At the PBEsol level, a (010) film of WMoSi4 (about 8 Å thick ({001} on the underlying tetragonal axes), with Ge for the outermost Si) shows a work function Φ of 4.43 eV.

According to PBEsol, a sheet of HfTe5 (Cmcm) (2 layers) has a work function Φ of 4.29 eV.

According to LDA, a (11-20)-oriented surface of Ti4CN3 (R-3m) (6.0 Å thick film) has a work function Φ of 3.87 eV.

In experiments on the (110) surface of Ta (Im-3m), the work function is 4.8 eV (bcc, (110) face). According to PBE, a (1 1 0)-oriented surface of α-tantalum (9.3 Å thick film) has a work function Φ of 4.80 eV.

At the PBEsol level, a (0 1 0)-oriented surface of hafnium zirconium titanium nitride HfZrTiN3 (Imm2) (4.4 Å thick film) shows a work function Φ of 2.74 eV.

According to rev-vdW-DF2, a (11-20)-oriented surface of Al2CS (R-3m) (8.0 Å thick film) (remark: doubtful) has a work function Φ of 4.79 eV.

According to PBEsol, a (1 1 0)-oriented surface of zinc-blende gallium bismuthide (11.2 Å thick film) has a work function Φ of 4.11 eV.

According to PBEsol, the (11-20) surface of NaCrSe2 (R-3m) (5.6 Å film) has a work function Φ of 4.00 eV.